Computed values

Compound & Space group & System & Theory & Remark & Volume [Å³ per atom] & experiment \\
\hline
Ir$_{3}$PtAl$_{4}$ & Pmmm, #47 & - & PET-OMat-S (machine-learned potential) & - & 14.0 & - \\
BeZn$_{4}$S$_{4}$Te & R3m, #160 & [11-20] axis strained uniaxially by -3.6% & HISS & - & 19.8 & - \\
W$_{2}$SnS$_{3}$Se$_{3}$ & Cm, #8 & +0.8% (001) biaxial strain & rVV10 & - & 22.3 & - \\
MgCu$_{2}$GeTe$_{4}$ & I-42m, #121 & under 8 GPa & GGA-PBEsol & - & 24.8 & - \\
Zr$_{5}$VN$_{6}$ & P-3m1, #164 & - & PET-OMAD-S (machine-learned potential) & not the ground state & 11.2 & - \\
YZr$_{2}$Rh$_{3}$ & P4/mmm, #123 & - & SCAN & - & 18.4 & - \\
WIr2Rh & Cmcm & - & r²SCAN & - & 14.3 & - \\
HfTi2SiC4 & P3m1 & +1.6% biaxial strain in the (0001) plane & PET-OMat-S+D3(BJ) (machine-learned potential) & - & 12.9 & - \\
TaNb3Se8 & R-3m & - & r2SCAN+D3(BJ) & - & 22.4 & - \\
CaAgTeCl & R-3m, #166 & - & DFT-LDA & - & 24.6 & - \\
HgPbSn$_{2}$S$_{3}$Se & Pm, #6 & - & GGA-PBEsol & - & 24.5 & - \\
NbCoPd & Imm2, #44 & - & vdW-DF3-opt2 & - & 14.4 & - \\
chalcopyrite CuBSe2 & I-42d & +1.5% uniaxial strain along [110] & MS-PBEl & - & 17.1 & - \\
ordered Ba$_{0.5}$Sr$_{0.5}$Cl$_{2}$ & P4/mmm, #123 & 1/1 superlattice & r²SCAN & - & 30.7 & - \\
NiWO4 & P2/c & +2% biaxial strain in the (001) plane & r²SCAN & not the ground state & 10.9 & unstrained NiWO4 (P2/c): volume 10.65 Å³/atom (diffraction) \\
Sr$_{2}$PtPd$_{3}$ & R-3m, #166 & - & r2SCAN+SOC & - & 20.1 & - \\